Calculated properties

nitinol austenite; revPBE+D3; a: 2.950 Å [experiment: a = 3.019 Å (CsCl type)]
HgCl (I4/mmm); vdW-DF-cx; a: 4.439 Å; unit-cell parameter c: 10.987 Å [experiment: a = 4.45, c = 10.89 Å (calomel, tetragonal)]
β-germanium disulfide (P21/c); RPBE (remark: it relaxed far from the starting structure); a: 7.005 Å; lattice parameter b: 17.019 Å; unit-cell parameter c: 14.900 Å; interaxial angle β: 90.78 degrees [experiment: a = 6.695, b = 16.037, c = 11.423 Å (monoclinic layered, single crystal, 300 K, single-crystal X-ray diffraction, on the paper's own axes)]
cubic C6Cr23 (Fm-3m); r2SCAN+D4; a: 10.627 Å [experiment: a = 10.638 Å (cubic)]
orthorhombic Cs2Sb (Pnma); optB86b-vdW; a: 15.966 Å; lattice parameter b: 6.301 Å; unit-cell parameter c: 11.120 Å [experiment: a = 15.985, b = 6.319, c = 10.995 Å (diffraction, on the paper's own axes)]
NdTe2 (P4/nmm); B3LYP; a: 4.578 Å; unit-cell parameter c: 9.303 Å [experiment: a = 4.413, c = 9.026 Å (diffraction)]
ε-Cu3Sn (Cmcm); r²SCAN; a: 5.482 Å; lattice parameter b: 47.904 Å; unit-cell parameter c: 4.274 Å [experiment: a = 5.521, b = 47.781, c = 4.334 Å (293 K, diffraction, on the paper's own axes)]
tetragonal platinum(II) sulfide; GGA-PBE; a: 3.531 Å; unit-cell parameter c: 6.112 Å [experiment: a = 3.48, c = 6.11 Å (tetragonal, X-ray diffraction)]
rock-salt TiC (Fm-3m); LAK; a: 4.353 Å [experiment: a = 4.319 Å (NaCl type)]
MAX-phase CGeTi2; vdW-DF2; a: 3.169 Å; unit-cell parameter c: 13.148 Å [experiment: a = 3.07, c = 12.93 Å (MAX phase)]
rock-salt rubidium hydride (Fm-3m); BEEF-vdW; a: 6.127 Å [experiment: a = 6.037 Å (X-ray diffraction)]
orthorhombic FeLa4S10Sb2 (Pbcm); HSE; a: 15.040 Å; lattice parameter b: 7.639 Å; unit-cell parameter c: 13.383 Å [experiment: a = 15.066, b = 7.59, c = 13.341 Å (293 K, diffraction, on the paper's own axes)]
VMoO5 (P4/n); revPBE+D3 (remark: D3 may have made this false); a: 6.548 Å; unit-cell parameter c: 4.345 Å [experiment: a = 6.608 Å]
URu2Si2 (I4/mmm); revTPSS; a: 4.110 Å; unit-cell parameter c: 9.485 Å [experiment: a = 4.196, c = 9.745 Å (diffraction)]
tetragonal Ge3V5 (I4/mcm); r2SCANh; a: 9.662 Å; unit-cell parameter c: 4.837 Å [experiment: a = 9.55, c = 4.83 Å (W5Si3 type)]
tetragonal AuSi3Sr (I4mm); GGA-PBE; a: 4.457 Å; unit-cell parameter c: 9.943 Å [experiment: a = 4.409, c = 9.947 Å]
α-beryllium chloride; r2SCAN-L; a: 5.314 Å; lattice parameter b: 9.892 Å; unit-cell parameter c: 5.227 Å [experiment: a = 5.285, b = 9.807, c = 5.227 Å (diffraction, on the paper's own axes)]
monoclinic Co2Na7O6 (C2/c); RPBE; a: 15.155 Å; lattice parameter b: 5.924 Å; unit-cell parameter c: 10.721 Å; interaxial angle β: 104.63 degrees
tetragonal Ag2KPS4 (I-42m); vdW-DF-cx; a: 6.594 Å; unit-cell parameter c: 8.061 Å [experiment: a = 6.647, c = 8.169 Å (diffraction)]
La3S4 (I-43d); B3LYP; a: 8.874 Å [experiment: a = 8.7 Å (diffraction)]
perovskite potassium nickel trifluoride (Pm-3m); HSE06+D3; a: 3.993 Å [experiment: a = 4.012 Å (perovskite, cubic or pseudocubic cell)]
Ba5Nb4O15 (P-3m1); HSE06+D3; a: 5.739 Å; unit-cell parameter c: 11.667 Å [experiment: a = 5.795, c = 11.788 Å (293 K, powder X-ray diffraction)]
tetragonal Ca12Al14O33 (C12A7) (I-4); GGA-PBEsol; a: 11.993 Å; unit-cell parameter c: 11.892 Å
A15 IrTi3; optB88-vdW; a: 4.998 Å [experiment: a = 5.009 Å (A15)]
orthorhombic AsCeRh (Pnma); r²SCAN; a: 7.659 Å; lattice parameter b: 4.432 Å [experiment: a = 7.535, b = 4.308, c = 7.365 Å (on the paper's own axes)]
cubic GdPd3 (Pm-3m); r²SCAN; a: 4.115 Å [experiment: a = 4.092 Å (cubic AuCu3 type, 300 K, powder X-ray diffraction)]
hexagonal Ba4Cl2Ge3S9 (P63); r2SCANh; a: 9.886 Å; unit-cell parameter c: 12.152 Å [experiment: a = 9.82, c = 12.054 Å (hexagonal)]
corundum-type V2O3 (R-3c); r2SCANh; a: 5.007 Å; unit-cell parameter c: 13.860 Å [experiment: a = 4.949 Å (corundum)]
B11 AuTi; HSE06+D3; a: 3.233 Å; unit-cell parameter c: 6.063 Å [experiment: a = 3.335, c = 6.028 Å]
CeRu4P12 (Im-3); RPBE; a: 8.126 Å [experiment: a = 8.042 Å (polycrystal, X-ray diffraction)]
chalcopyrite lithium indium telluride (I-42d); B3LYP; a: 6.574 Å; unit-cell parameter c: 12.890 Å [experiment: a = 6.419, c = 12.486 Å (tetragonal)]
tetragonal Au2Sc (I4/mmm); r2SCAN+D4; a: 3.528 Å; unit-cell parameter c: 8.734 Å [experiment: a = 3.508, c = 8.725 Å (MoSi2 type)]